Simulation summary

1. CsSmGeSe₄ (P2₁2₁2₁): r²SCAN+rVV10 volume 31.0 Å³/atom; vs experiment: volume 31.04 Å³/atom (298 K, diffraction)
2. W5B21 (P63/m): RPBE lattice constant a 9.043 Å, lattice constant c 6.392 Å
3. Na₂CdGe₂Se₆ (Cc): SCAN computed band gap 1.78 eV
4. filled skutterudite CeFe₄P₁₂ (Im3̄): PBE+U bulk modulus 154 GPa; vs experiment: bulk modulus 162 GPa (filled skutterudite, high-pressure X-ray diffraction)
5. CsBiGeS₄ (P2₁/c): GGA-PBEsol volume 28.0 Å³/atom; vs experiment: volume 28.72 Å³/atom (153 K, diffraction)
6. zinc-blende beryllium selenide (F4̄3m), at the r2SCAN geometry: mTASK computed least direct gap 6.73 eV; vs experiment: smallest direct gap 5.5 eV (zincblende, direct gap at zone centre)
7. wolframite-type manganese tungstate: HSEsol electronic permittivity 4.83; vs experiment: electronic permittivity 6.25 (monoclinic wolframite-type, single crystal, along c, 10 K, polarized infrared reflectivity)
8. NZP-type RbTi₂(PO₄)₃: r²SCAN0 formation energy -2.87 eV/atom
9. perovskite neodymium scandate: GGA-PBE volume 13.2 Å³/atom; vs experiment: volume 12.91 Å³/atom (diffraction)
10. heazlewoodite (nickel subsulfide): RPBE formation energy -0.29 eV/atom; vs experiment: formation enthalpy -47.5 kcal/mol (298 K, H2-H2S equilibrium)
11. rock-salt VN (Fm-3m): RPBE formation energy -0.79 eV/atom; vs experiment: formation enthalpy -217.2 kJ/mol (298 K)
12. C15 ZrV2 (Fd-3m): rVV10 formation energy 0.05 eV/atom